Simulation summary

Compound  Symmetry  Case  Functional  Remark  Result  measured
Pb2HfTiO6  P4mm  -  LDA  -  volume 13 Å³/atom  -
trigonal Mg2CdZn3Se6  P3m1, No. 156  biaxially strained by -1% in the (11-20) plane  CHGNet 0.3.0+D3(BJ) (machine-learned potential)  -  volume 25 Å³/atom  -
hexagonal LaPt5  P6/mmm, No. 191  under +3.6% shear between [1-100] and [11-20]  PBE+SOC  doubtful  density of states within about 0.2 eV of the Fermi level 0.715 states/eV per atom  -
beta-tungsten silicide  -  -  PBEsol  without LO-TO splitting  highest zone-center phonon 420 cm-1  WSi2 (I4/mmm): highest zone-centre phonon 450 cm⁻¹ (film, Raman scattering)
rhombohedral ScInN2  R-3m, No. 166  +4.5% strain along [1-100], no Poisson relaxation  PBEsol  -  energy relative to the unstrained cell 26.70 meV/atom; uniaxial stress, positive in tension 15.18 GPa  -
rhombohedral LiV2ZnO6  R3, No. 146  -  r²SCAN  -  magnetic moment 0.1 μB/atom  -
monoclinic Co5Ni  P2/m, No. 10  biaxially strained by +1.5% in the (001) plane, cell otherwise fixed  PBEsol  -  density of states within about 0.2 eV of the Fermi level 1.130 states/eV per atom; spin polarisation near the Fermi level -73.47 %; largest spin moment on one atom 1.678 μB; mean in-plane stress, positive in tension 8.127 GPa  -
Cd2ZnCl6  -  sheet, +3.6% biaxial strain in its plane  HSE06  -  electron affinity 3.2 eV  -